DFT results

When ω-Ta (P6/mmm) is calculated with r²SCAN (remark: without LO-TO splitting), the top zone-centre optical mode is 154 1/cm.

When MoCrN2 (#194) (+3.6% (0001) biaxial strain) is calculated with r²SCAN, the electronic DOS in a window of about ±0.2 eV centered on the Fermi energy is 0.698 states/eV per atom, the total energy per atom referenced to zero strain is 43.66 meV/atom and the average in-plane normal stress (+ tensile, − compressive) is 20.73 GPa.

When nickel disilicide (#225) is calculated with GGA-PBEsol, the unit cell dimension a is 5.388 Å, the ρ_calc is 4.878 g/cm3, the mean nearest-neighbour distance is 2.333 Å and the shortest distance between nickel and a neighbouring atom is 2.333 Å. When it is measured, a = 5.406 Å (cubic) and the density is 4.83 g/cm³ (cubic, 298 K).

We ran optB88-vdW on NbAlC2 (#186) (fixed AlVC2 cell) and found that its theoretical minimum direct energy gap is 0.317 eV.

When rock-salt ZrN (Fm-3m) (+2% biaxial strain in the (001) plane) is calculated with PET-OMAD-S (machine-learned potential), the average volume per atom is 12.2 Å^3/atom. When unstrained ZrN (Fm-3m) is measured, the volume is 11.99 Å³/atom (diffraction).

When In6MoTa (#123) is calculated with SevenNet-l3i5 (machine-learned potential), the ΔEf is 0.31 eV/atom.

We ran GGA-PBEsol on Ga2ZnRuSc4 (#166) and found that its unit cell dimension a is 4.624 Å, its cell parameter along the c axis is 22.60 Å, its ρ_calc is 5.782 g/cm3, its mean nearest-neighbour distance is 2.793 Å, its d_min(Sc–first shell) is 2.762 Å and its distance from scandium to the furthest atom in its first coordination sphere is 3.258 Å.

We ran r²SCAN on alpha-cobalt(II) sulfate (+2.4% (100) biaxial strain) and found that its unit cell dimension a is 5.112 Å, its length of lattice vector b is 8.048 Å, its cell parameter along the c axis is 6.654 Å, its ρ_calc is 3.760 g/cm3, its mean nearest-neighbour distance is 1.563 Å and its d_min(S–first shell) is 1.459 Å. As measured, CoSO4 (Cmcm) has a = 5.198 Å (298 K, powder X-ray diffraction, on the paper's own axes). As measured, unstrained CoSO4 (low-temperature orthorhombic, NiSO4 type, Cmcm) has a density of 3.87 g/cm³ (powder, 298 K).

We ran MACE-MPA-0 (machine-learned potential) on GaInAsSb (#160) (+3.6% equibiaxial strain in (0001), other strain components zero) (remark: without LO-TO splitting) and found that its top zone-centre optical mode is 190 1/cm.

We ran PBE0@PBE on ordered Si0.75Ge0.25O2 (#47) (+0.5% uniaxial strain parallel to [100]) and found that its theoretical band-gap energy is 6.82 eV.

When ordered W0.5Mo0.5O3 (#74) (+2.4% uniaxial strain parallel to [001]) is calculated with LDA, the total energy per atom referenced to zero strain is 3.552 meV/atom and the uniaxial stress (+ tensile, − compressive) is 3.676 GPa.

When MnZn4S5 (P3m1) is calculated with GGA-PBE, the CBM effective mass is 2.46 m_e.

We ran GGA-PBE on Al2Ti4CN (#164) and found that its electronic DOS in a window of about ±0.2 eV centered on the Fermi energy is 0.463 states/eV per atom.

When MgZnO2 (Pm) (-0.75% biaxial strain in the (001) plane) is calculated with LDA, the CBM effective mass is 0.26 m_e.

When ZrNbSi2 (Pmmm) is calculated with LDA, the theoretical band-gap energy is 0.00 eV.

We ran GGA-PBE on ZnCdMgO3 (#44) (remark: doubtful) and found that its mean clamped-ion dielectric constant is 5.054 and its mean long-wavelength refractive index is 2.248.

When Tl2Sr2NP (#47) (under 2 GPa pressure) is calculated with LAK, the electronic DOS in a window of about ±0.2 eV centered on the Fermi energy is 0.441 states/eV per atom.

When sodium perrhenate (#88) is calculated with GGA-PBEsol, the static εr is 7.7.

When ordered PbS0.5Se0.5 (#123) is calculated with GGA-PBEsol (remark: doubtful: the gap is so narrow that the bands may be crossed or inverted), the theoretical minimum direct energy gap is 0.072 eV. In experiments on PbS0.5Se0.5 (alloy, Fm-3m), the band gap is 0.33 eV (300 K).

When FeMnSr2O6 (#123) (-0.8% (100) biaxial strain) is calculated with GGA-PBEsol, the average volume per atom is 10.8 Å^3/atom.

When Sn2Ge2C (#8) is calculated with r²SCAN, the ΔEf is 0.51 eV/atom.

We ran MACE-MPA-0 (machine-learned potential) on HfW4CN4 (#160) (remark: without LO-TO splitting) and found that its top zone-centre optical mode is 604 1/cm.

When NaBBr4 (#63) is calculated with PBE+D3(BJ), the ΔEf is -1.03 eV/atom.

When AlB4N3As2 (#8) (under 1 GPa pressure) is calculated with r2SCAN+D3(BJ), the unit cell dimension a is 7.965 Å, the length of lattice vector b is 6.789 Å, the cell parameter along the c axis is 5.014 Å, the ρ_calc is 3.376 g/cm3, the mean nearest-neighbour distance is 1.587 Å and the d_min(B–first shell) is 1.413 Å.

We ran PET-OMAD-S (machine-learned potential) on HfZrTi2NbN5 (Imm2) (+1% uniaxial strain along [010]) and found that its total energy per atom referenced to zero strain is 1.741 meV/atom and its uniaxial stress (+ tensile, − compressive) is 5.125 GPa.

We ran GGA-PBE on lithium lanthanum tungstate (#82) (remark: doubtful: it includes the strain energy of another functional's geometry) and found that its ΔEf is -2.51 eV/atom.

We ran GGA-PBEsol on Pb3ScB3 (#160) (fixed ScGa3B3 cell) and found that its electronic DOS in a window of about ±0.2 eV centered on the Fermi energy is 0.633 states/eV per atom.

When wurtz-stannite SnCdLi2S4 (-1.5% (010) biaxial strain) is calculated with mBJ, the CBM effective mass is 0.43 m_e.

When AuKH2O2 (#6) is calculated with GGA-PBEsol, the average volume per atom is 12.8 Å^3/atom.

We ran PET-OMat-S (machine-learned potential) on AlGa2Sb3 (#156) and found that its minimum optical phonon frequency ω_min at the Γ point (imaginary modes negative) is 43.46 1/cm.

When ordered GaTe0.5S0.5 (#166) is calculated with LDA, the electronic DOS in a window of about ±0.2 eV centered on the Fermi energy is 0.405 states/eV per atom and the Fermi velocity averaged over the Fermi surface is 8.885 10⁵ m/s.

We ran GGA-PBE on KSn4P3O12 (R3c) (-1.2% biaxial strain in the (0001) plane) and found that its CBM effective mass is 1.75 m_e.